DFT results

r2SCAN gives quaternary Heusler MnCoNiSn in F-43m, cubic a net moment of 1.49 μB/atom. Measurements on it find a saturation moment per atom of 1.2 μB (5 K, magnetisation isotherm to 50 kOe).
r2SCAN predicts that HfMo2O8 in P63/m, hexagonal has a net moment of 0.00 μB/atom.
HSE06 predicts that Sr9Pb3Ir8O36 in R32, rhombohedral (remark: the magnetic order is undecided) has a net moment of 0.00 μB/atom.
r2SCAN gives WPt in Pmmn, orthorhombic a net moment of 0.00 μB/atom.